Simulation summary

SnCdLi$_2$Te$_4$ (space group I$\bar{4}$2m) by HSE06+D3 -> calculated energy gap 1.67 eV
iron(II) oxide (space group C2/c) by r2SCAN+U+rVV10 -> E$_{form}$ -1.45 eV/atom [measured: FeO (Fm-3m): formation enthalpy -272 kJ/mol, or -1.41 eV/atom]
RuTmCe (space group Pnma), (001) face, slab: large by r2SCAN -> adsorption energy of H$_2$O calculated with the r²SCAN functional -0.99 eV, adsorption energy of NH$_3$ calculated with the r²SCAN functional -1.01 eV, E$_{ads}$(H$_2$O) − E$_{ads}$(NH$_3$) (r2SCAN) 0.019 eV
SnVO4 (space group Cmmm), (021) surface by r2SCAN -> surface formation energy 0.75 J/m^2
RuVP (space group Pnma) by r2SCAN -> magnetic moment 0.00 μB per atom
NiRhGa (space group P-3m1) by r2SCAN -> calculated energy gap 0.00 eV
cubic cadmium sulfide (space group F$\bar{4}$3m) by r2SCAN+rVV10 -> ρ 4.79 g cm⁻³, energy relative to competing phases -393 meV/atom, E$_{coh}$ per atom 2.99 eV/atom [measured: density 4.83 g/cm³ (cubic, 298 K); CdS (P63mc): cohesive energy 538 kJ/mol, or 2.79 eV per atom (heats of formation)]
lithium ditungstate (space group P$\bar{1}$) by HSE06 -> calculated minimum direct band gap 5.20 eV, calculated band gap in the presence of spin-orbit coupling 5.11 eV [measured: band gap 4.03 eV (powder, UV-Vis diffuse reflectance), optical gap 4.03 eV (powder, absorption onset in UV-Vis diffuse reflectance)]
Ba$_4$As$_3$ (space group I$\bar{4}$3d) by r2SCAN+rVV10 -> largest atom-resolved magnetic moment 0.08 Bohr magnetons, magnetization 0.02 T, absolute spin polarisation at the Fermi level 20 %
Zr8C5 (space group R-3m), (0001) surface by r2SCAN -> surface formation energy 2.12 J/m^2
ZnCuMg (space group Imma), (010) face by r2SCAN -> vacuum work function 4.03 eV
GaNaP (space group C2/m) by the study of doping limits (r2SCAN+rVV10, against HSE06's band edges) -> p-type doping limit above the VBM -0.33 eV, n-type dopability limit below the conduction-band minimum (CBM) -0.09 eV